| compound | space group | case | functional | remark | result | experiment |
|---|---|---|---|---|---|---|
| As3 In6 P2 Sb1 | P1, No. 1 | neutral As on the In site (site 6 of 6), 24-atom cell, from the pure elements | WC | doubtful: it includes the strain energy of another functional's geometry | energy of formation 1.53 eV | - |
| (10-10)-oriented Ge2 V3 W3 surface | R32, No. 155 | 5.9 Å film | HSE06 hybrid DFT | doubtful: it includes the strain energy of another functional's geometry | E_surf 2.88 J m-2 | - |
| Ge4 Se5 Sn4 Te3 | Pm, No. 6 | two-dimensional (2D) nanosheet, 2 layers | DFT-LDA | doubtful | electron affinity (EA) 4.03 eV | - |
| (11-20)-oriented Br1 Ca4 I1 N2 surface | R-3m, No. 166 | 9.3 Å film | r2SCAN meta-GGA | - | calculated band gap 1.50 eV | - |
| (110)-oriented strontium tin oxide surface | Cmcm, No. 63 | 9.2 Å film | DFT (PBEsol) | - | electron affinity (EA) 3.36 eV | - |
| (001)-oriented Sn1 Ti2 surface | Cmcm, No. 63 | 6.6 Å film | HSE06 hybrid DFT | - | electron work function 4.26 eV | - |
| Hf1 Pd1 Si1 | Pnma, No. 62 | neutral Hf vacancy, 24-atom cell, from the pure elements | PET-OMat-S (machine-learned potential) | - | energy of formation 3.32 eV | - |
| In3 K2 | I4/mmm, No. 139 | - | DFT (PBEsol) | - | calculated band gap 0.16 eV | - |
| Bi4 Se1 Y5 | I4/m, No. 87 | - | vdW-DF-cx | doubtful: it includes the strain energy of another functional's geometry | formation energy -1.18 eV atom⁻¹ | - |
| S6 Se4 Sn3 Ti2 | P-1, No. 2 | Cl at the S position (next to 1 Ti), 1 in 12 | r2SCAN+D3(BJ) | - | substitutional energy -1.15 eV | - |
| β-magnesium molybdate | - | vanadium at the Mo position (site 2 of 2), 1 in 4 | DD-RSH-CAM | doubtful | calculated largest energy gap near the Fermi level 4.914 eV | MgMoO4 (C2/m): optical gap 4.97 eV (the energy at which the edge's Urbach tails converge, from 100 to 500 K, by optical absorption, on a single crystal) |
| BaAu4In6 | P-6m2 | Pb substituting for In (11-fold site), 1 in 18 | r2SCAN meta-GGA | doubtful | average DOS within approximately ±0.4 eV of the Fermi level 0.368 states/eV per atom | - |
| CoRh7Al8 | Fd-3m | far pair | HISS | - | average DOS within approximately ±0.4 eV of the Fermi level 0.180 states/eV per atom | - |
| Li3H3N2 | Pm | neutral N interstitial, 32-atom cell, from the pure elements | HSE06 hybrid DFT | doubtful: it includes the strain energy of another functional's geometry | energy of formation 2.09 eV | - |
| Au3 Hf1 Hg1 Li1 | Cm, No. 8 | - | HSE06 hybrid DFT | - | formation energy -0.33 eV atom⁻¹ | - |
| (100)-oriented Bi1 Cs1 Mg1 surface | P4/nmm, No. 129 | 10.0 Å film | r2SCAN meta-GGA | - | valence band maximum below the vacuum level 3.10 eV | - |
| Co2 Ni3 Pt2 | R3m, No. 160 | Cu at the Ni position (site 2 of 3), 16.7% Cu | r2SCAN meta-GGA | doubtful: differences from other cells or methods may come from unequal k-meshes, smearings or other settings | total magnetic moment per cell 12.55 μB | - |
| Mn4 Rh1 Ta5 | P4/mmm, No. 123 | - | DFT (PBEsol) | - | bulk modulus B_0 257 GPa | - |
| (001)-oriented La1 O3 surface | Cmcm, No. 63 | 6.2 Å film | r2SCAN meta-GGA | - | mean nearest-neighbor separation 1.804 Å; vertical distance between the film's topmost and bottommost nuclei 4.191 Å; shortest nearest-neighbor distance 1.319 Å | - |
| Nb3 Pt2 Ta2 Ti1 | C2, No. 5 | - | DFT (PBEsol) | - | average DOS within approximately ±0.4 eV of the Fermi level 0.864 states/eV per atom; mixing enthalpy with respect to R32 Ta3Nb3Pt2 and R32 Ti3Nb3Pt2 -9.761 meV per atom | - |
| Au4 Pd2 Ti1 | C2/m, No. 12 | W at the Ti position, 1 in 4 | DFT (PBEsol) | - | substitutional energy 2.52 eV | - |
| Cs1 Hg1 | P-1, No. 2 | - | vdW-DF3-opt1 | - | calculated band gap 0.00 eV | - |
| Al1 As4 Ga1 In2 | Pm, No. 6 | P at the As position (next to 1 Ga and 3 In), 1 in 16 | r2SCAN meta-GGA | - | calculated largest energy gap near the Fermi level 0.649 eV; calculated E_gap (HOMO-LUMO) 0.649 eV | - |
| Hf2 O1 | Pnnm, No. 58 | Se at the O position, 1 in 8 | HSE06 hybrid DFT | - | substitutional energy 4.73 eV | - |
| Mg3Hf2TaN6 | C2/m | (100) surface, 19.9 Å film | PET-MAD-S 1.6 (machine-learned potential) | - | E_surf 1.36 J m-2 | - |
| (010)-oriented Br10 Ni1 Y6 surface | P-1, No. 2 | 8.1 Å film | r2SCAN+rVV10 | - | E_surf 0.21 J m-2 | - |
| Fe4 Pd5 | I4/mmm, No. 139 | - | HSE06 hybrid DFT | - | calculated band gap 0.00 eV | - |
| CaGa2Al2 | P4/nmm | (100) surface, 8.6 Å film | r2SCAN+rVV10 | - | average DOS within approximately ±0.2 eV of the Fermi level 0.375 states/eV per atom | - |
| LaLuO3 | C2/m | - | HSE06 hybrid DFT | - | ρ 8.166 g/cm^3; mean nearest-neighbor separation 2.259 Å; unit-cell parameter a 13.43 Å; lattice parameter b 3.821 Å; c-axis length 6.438 Å; conventional unit-cell parameter β 117.0 ° | - |
| (110)-oriented Ge1 Rh1 Y1 surface | Pnma, No. 62 | 5.4 Å film | HSE06 hybrid DFT | - | calculated band gap 0.00 eV | - |
| (11-20)-oriented Ca3 S1 Te2 surface | P-3m1, No. 164 | 6.4 Å film | DFT (PBEsol) | - | valence band maximum below the vacuum level 4.04 eV | - |
| hcp Au | P63/mmc | (11-20) surface, 8.5 Å film | DFT (PBEsol) | doubtful | average DOS within approximately ±0.2 eV of the Fermi level 0.210 states/eV per atom | - |